PBEsol gives CuAu-I AlAs2Ga a volume of 23.0 Å³ per atom. PBE gives rutile niobium dioxide (at 4 gigapascals) a volume of 12.1 Å³ per atom. As measured, NbO2 (I41/a) at ambient pressure has a volume of 11.69 Å³/atom (diffraction). PBEsol gives Th2AlAu3 (P-6m2) a volume of 21.9 Å³ per atom. r²SCAN gives RuCo3NiSi10 (Cm) (at 12 GPa) a volume of 12.3 Å³ per atom. GFN1-xTB (tight binding) predicts that trigonal Si5Sn7 (P3m1) (+2.4% axial strain in the [11-20] direction) has a volume of 28.6 Å³ per atom. LDA predicts that tetragonal O2PbSeZr (P4mm) (biaxial ε∥ = -1%, (100) plane) has a volume of 18.6 Å³ per atom. MACE-MPA-0 (machine-learned potential) predicts that stishovite (silica) (+1.2% axial strain in the [110] direction) has a volume of 8.2 Å³ per atom. In the lab, unstrained SiO2 (P42/mnm) shows a volume of 7.75 Å³/atom (diffraction). PBEsol gives orthorhombic Cu5Pt (Cmmm) (-2% axial strain in the [001] direction) a volume of 12.1 Å³ per atom. PBEsol gives corundum-type indium sulfide (biaxial ε∥ = +1.5%, (11-20) plane) a volume of 22.2 Å³ per atom. Measurements on unstrained In2S3 (R-3c) find a volume of 21.83 Å³/atom (diffraction). PET-OMat-S+D3(BJ) (machine-learned potential) gives trigonal Ga4S3Se (P3m1) a volume of 22.2 Å³ per atom. r²SCAN predicts that tetragonal CuMg2O4Zn (P4/mmm) has a volume of 9.4 Å³ per atom. PBE gives orthorhombic AsBa4Bi (Cmcm) (biaxial ε∥ = +2.25%, (100) plane) a volume of 43.9 Å³ per atom. PBEsol predicts that trigonal Ge3N8Si3 (P31c) (biaxial ε∥ = +1%, (0001) plane) has a volume of 11.5 Å³ per atom. r²SCAN gives tetragonal Al2BaHfO6 (P4/mmm) a volume of 10.4 Å³ per atom. PBEsol predicts that hexagonal Nb3Se6V (P6_322) has a volume of 19.3 Å³ per atom. MACE-MPA-0 (machine-learned potential) gives Ge2STe (Pm) a volume of 25.2 Å³ per atom. PBE predicts that hexagonal close-packed lanthanum (relaxed from hcp) has a volume of 37.8 Å³ per atom. Measurements on La (Fm-3m) find a volume of 37.13 Å³/atom (diffraction). PBEsol predicts that orthorhombic Al6Ir2Pt (Pmmm) (biaxial ε∥ = +0.5%, (001) plane) has a volume of 17.2 Å³ per atom. PET-OMAD-S (machine-learned potential) predicts that cubic AlCu (Pm-3m) (at 4 gigapascals) has a volume of 12.5 Å³ per atom. In experiments on AlCu (C2/m) at ambient pressure, the volume is 14.03 Å³/atom (diffraction). PET-MAD-S 1.6 (machine-learned potential) gives trigonal AlGaN2 (P3m1) a volume of 10.9 Å³ per atom. PBEsol gives monoclinic CdO6Si2Sn (C2/c) (biaxial ε∥ = +1.2%, (001) plane) a volume of 13.1 Å³ per atom. PBE gives Zr (Fm-3m) a volume of 23.2 Å³ per atom. Experiment gives Zr (Im-3m) a volume of 23.72 Å³/atom (diffraction). PBEsol predicts that monoclinic Hg2Se3TeZn2 (Pm) (+2.4% axial strain in the [100] direction) has a volume of 27.0 Å³ per atom. GFN1-xTB (tight binding) gives monoclinic C2GeSi (C2/m) (at 1.5 gigapascals) a volume of 11.6 Å³ per atom. PBE predicts that orthorhombic As2GeS4 (Pnma) has a volume of 23.1 Å³ per atom. PET-MAD-S 1.6 (machine-learned potential) gives trigonal As2BaHgSr (P3m1) (+3% axial strain in the [1-100] direction) a volume of 31.1 Å³ per atom. LDA predicts that body-centered cubic titanium (at 5 gigapascals) has a volume of 15.3 Å³ per atom. In the lab, Ti (Im-3m) at ambient pressure shows a volume of 17.68 Å³/atom (298 K, diffraction). PBE predicts that tetragonal HfO6Pb2Ti (I4/m) (biaxial ε∥ = +0.8%, (001) plane) has a volume of 13.5 Å³ per atom. PBE predicts that rhombohedral S8Sn3Zr (R-3m) has a volume of 24.5 Å³ per atom. MACE-MPA-0 (machine-learned potential) gives MnFe4Co3 (Cmm2) a volume of 11.6 Å³ per atom. PBE predicts that orthorhombic MgO8SiV2 (Amm2) has a volume of 11.5 Å³ per atom. PBE gives orthorhombic AuIn (Cmmm) (at 6 gigapascals) a volume of 19.9 Å³ per atom.